First-principles data

* (100)-oriented MgZnO$_2$ surface [Pmmn, No. 59], 4.6 Å thick layer: rigid-ion Morse (force field) γ$_{surf}$ 2.02 J/m²
* low-cristobalite gallium orthophosphate: PBEsol bulk modulus B 17 GPa
* famatinite-type Cu$_3$AsSe$_4$, germanium at the arsenic position, 1 in every 4 substituted: r²SCAN (remark: doubtful: it includes the strain energy of another functional's geometry) substitution energy -1.03 eV
* Fe2Co5 [C2/m]: PBE net spin moment 1.90 μ_B/atom
* WMoTe$_4$ [Pmma, No. 51], sheet, 2 monolayers: WC calculated E$_{gap}$ 0.94 eV
* PbGe [F$\bar{4}$3m, No. 216]: PBE formation enthalpy 0.23 eV/atom
* (101)-oriented Pb$_4$SiGe surface [P4/mmm, No. 123], 8.3 Å thick layer: SevenNet-0 (machine-learned potential) γ$_{surf}$ 0.26 J/m²
* HfZrVN$_3$ [P$\bar{3}$m1, No. 164]: r²SCAN density of states N(E) averaged over approximately E$_F$ ± 0.4 eV 0.522 states/eV per atom
* NbSeTe [P$\bar{3}$m1, No. 164], sheet, 1L: r²SCAN density of states N(E) averaged over approximately E$_F$ ± 0.2 eV 0.980 states/eV per atom
* (001)-oriented Ge$_2$Si$_3$ surface [C2/m, No. 12], d$_{slab}$ = 5.3 Å, hydrogen termination: PBEsol calculated E$_{gap}$ 2.18 eV
* (100)-oriented MnP-type nickel monosilicide surface [Pnma, No. 62], 12.8 Å thick layer: PBE+D2 density of states N(E) averaged over approximately E$_F$ ± 0.2 eV 0.428 states/eV per atom
* WMoTeS$_3$, sheet: PBEsol calculated E$_{gap}$ 1.34 eV
* rocksalt lithium fluoride, neutral lithium-site vacancy, 54 atoms/cell: r²SCAN average outward displacement of the defect's nearest neighbors 0.094 angstrom, max. displacement of host atoms 0.098 angstrom
* (100)-oriented orthorhombic TiNiSi surface, 9.2 Å thick layer: PBE mean nearest-neighbour distance 2.380 angstrom, film thickness (nucleus to nucleus) 8.882 angstrom, shortest interatomic distance 2.238 angstrom
* (11$\bar{2}$0)-oriented CSi$_3$ surface [R3m, No. 160], 3.4 Å thick layer: PBE+D3 ionisation energy 5.02 eV
* cesium hexachlororhenate(IV) [Fm$\bar{3}$m, No. 225], sulfur at the chlorine position, 1 in every 24 substituted: LDA (remark: doubtful: the moment doesn't fit the electron count, so bands are partly filled on this k-mesh) total magnetic moment per cell 10.85 μB, maximum local spin moment 2.140 μB
* ilmenite-type MnNiO$_3$, neutral oxygen-site vacancy, 40 atoms/cell: r2SCAN+rVV10 total magnetic moment per cell 10 μB, maximum local spin moment 3.408 μB
* CuZnO$_2$ [Pmma, No. 51]: PBEsol lattice parameter a 5.485 angstrom, b-axis length 5.498 angstrom, lattice parameter c 3.378 angstrom, ρ 5.247 g/cm³, mean nearest-neighbour distance 1.948 angstrom, shortest interatomic distance 1.937 angstrom
* TiTaAl$_4$ [Amm2, No. 38], neutral aluminum-site vacancy (site 2 of 4), 36 atoms/cell: rSCAN density of states N(E) averaged over approximately E$_F$ ± 0.4 eV 0.410 states/eV per atom
* LiFeP [P4/nmm, No. 129]: vdW-DF-C09 density of states N(E) averaged over approximately E$_F$ ± 0.4 eV 0.571 states/eV per atom
* Hf3ZrS8, sheet: rev-vdW-DF2 (remark: doubtful) electron effective mass m* 0.45 m₀
* WMoSe$_4$ [P$\bar{6}$m2, No. 187], tantalum at the tungsten position, 1 in every 4 substituted: SevenNet-0 (machine-learned potential) (remark: doubtful: it includes the strain energy of another functional's geometry) substitution energy -0.55 eV
* Cd$_2$ZnHgSSe$_3$ [Pm, No. 6], arsenic at the selenium position (next to 1 Cd, 2 Hg and 1 Zn), 1 in every 12 substituted: PBEsol substitution energy 1.56 eV
* Ba2LaO6Ru [R-3]: PBEsol maximum local spin moment 1.952 μB; vs measured: Ba2LaO6Ru (P-1): ordered moment = 1.96 μB (powder, for Ru, neutron diffraction)
* Zn$_2$SeTe [R3m, No. 160]: PBE volume per atom 26.5 Å3/atom
* (11$\bar{2}$0)-oriented NiAgIn$_3$ surface [P3m1, No. 156], 9.3 Å thick layer: PBE (remark: doubtful) density of states N(E) averaged over approximately E$_F$ ± 0.2 eV 0.476 states/eV per atom
* Sb2InP3 [P-6m2], (11-20) surface, 4.6 Å film: PBEsol γ$_{surf}$ 0.39 J/m²
* Mg2LaTaO6 [R-3], Sr substituting for La, 1 in 4: MACE-MPA-0 (machine-learned potential) substitution energy 1.72 eV
* Si$_4$CGe$_3$ [R3m, No. 160], phosphorus at the silicon position (next to 1 C), 1 in every 16 substituted: LDA density of states N(E) averaged over approximately E$_F$ ± 0.4 eV 0.123 states/eV per atom
* Bi$_2$Sb$_2$SeTe$_5$ [Cm, No. 8], arsenic at the bismuth position (site 1 of 2), 1 in every 6 substituted: PBE+D3(BJ) substitution energy 0.61 eV
* Ti$_4$Ta$_2$NbMoC$_8$ [Pm, No. 6]: PBEsol density of states N(E) averaged over approximately E$_F$ ± 0.4 eV 0.323 states/eV per atom, mixing enthalpy with respect to R3m Ti$_2$TaNbC$_4$ and R3m Ti$_2$TaMoC$_4$ -0.620 meV per atom
* Li$_2$TaNbO$_6$ [Amm2, No. 38]: MACE-MPA-0 (machine-learned potential) Hill shear modulus 16.62 GPa, Hill Young's modulus E$_H$ 45.86 GPa, VRH Poisson's ratio 0.380, longitudinal sound speed in the polycrystalline material 4.446 km s⁻¹, v$_t$ (polycrystal) 1.958 km s⁻¹, elastic Debye temperature θ$_D$ 268.6 K